Computed values

## Lu2AlB6 (space group Pmma)
GGA-PBE results
density: 7.95 g/cm³
energy above competing phases: -1 meV/atom
cohesive energy: 6.02 eV/atom
states at Fermi level: 0.17 per eV per atom

## cesium niobium oxide CsNbO3 (space group C2/m, monoclinic)
r²SCAN results
formation energy: -2.70 eV per atom

## Pt2Al (space group P-62m)
r²SCAN results
formation energy: -0.78 eV per atom
lab value: Pt2Al (Pmma): formation enthalpy -264 kJ/mol (quoted from the de Boer 1988 and Pretorius 1991 compilations)

## mercury indium gallium selenide HgInGaSe4 (space group I-4, tetragonal)
HSE06+D3 results
formation energy: -0.58 eV per atom

## quadruple perovskite Fe4Cu3CeO12
r2SCAN+U results
volume: 10.1 Å³ per atom

## arsenopyrite-type RuSbTe
r2SCAN+rVV10 results
density: 8.80 g/cm³
cohesive energy: 4.37 eV/atom
lab value: density 8.87 g/cm³ (arsenopyrite type, 298 K, X-ray density)

## Ho-Tl compound Ho3Tl2 (space group P4/mbm, tetragonal)
GGA-PBE results
formation energy: -0.28 eV per atom

## Ti2Nb2Cu3 (space group P6/mmm)
GGA-PBEsol results
volume: 14.6 Å³ per atom

## strontium manganese technetium oxide SrMnTc2O6 (space group Imm2, orthorhombic)
r2SCAN+U results
density: 6.17 g/cm³
energy above competing phases: 56 meV/atom

## Tl4Fe3Cl12 (space group I4/m)
r2SCAN+U+rVV10 results
density: 4.96 g/cm³

## CaBePF (space group P4/nmm)
r²SCAN results
theoretical band gap: 1.71 eV

## U-Sc-Zr-Pt compound USc2Zr2Pt5 (space group Cmcm, orthorhombic)
r²SCAN results
magnetic moment: 0.00 μB per atom

## potassium calcium magnesium phosphide K2CaMgP2 (space group Ibam, orthorhombic)
HSEsol results
volume: 27.4 Å³ per atom

## iron fluoride FeF2 (space group C2/m, monoclinic)
r2SCAN+U results
density: 4.29 g/cm³
energy above competing phases: 48 meV/atom
lab value: FeF2 (rutile, P42/mnm): density 4.28 g/cm³

## CoF3 (space group Ibam)
r2SCAN+U fit to orders, Monte Carlo results
Néel temperature by the fit to orders: 511 K
lab value: CoF3 (R-3c): Néel temperature 460 K

## CNSeCl (space group Pnma, orthorhombic)
r2SCAN+D4 results
volume: 22.2 Å³ per atom

## sodium plutonium oxide Na4PuO5 (space group I4/m, tetragonal)
r²SCAN results
density: 5.39 g/cm³
energy above competing phases: -1 meV/atom
cohesive energy: 4.44 eV/atom

## lutetium titanium silicide LuTiSi (space group P4/nmm, tetragonal), no spin
r²SCAN results
formation energy: -0.71 eV per atom

## Zn2SiS4 (space group P-42m, tetragonal)
r2SCANh results
volume: 20.2 Å³ per atom

## Zr-Pb-Bi compound Zr6PbBi (space group P-4m2, tetragonal)
r²SCAN results
largest atomic moment: 0.22 μB
magnetisation: 0.07 T
size of the spin polarisation at Fermi level: 0.0 %
lead of parallel spins over the best other order: 4 meV per magnetic atom

## rubidium bromide Rb5Br7 (space group P2/m, monoclinic)
r²SCAN results
volume: 42.1 Å³ per atom

## BaSrPtH6 (space group C2221)
r²SCAN results
electronic permittivity by r2SCAN: 6.51

## silver mercury oxide Ag2HgO2 (space group P43212, tetragonal)
r2SCAN+rVV10 results
bulk modulus: 65 GPa

## MnCr2Se4 (space group Fd-3m)
r2SCAN+rVV10 results
magnetic moment: 1.57 μB per atom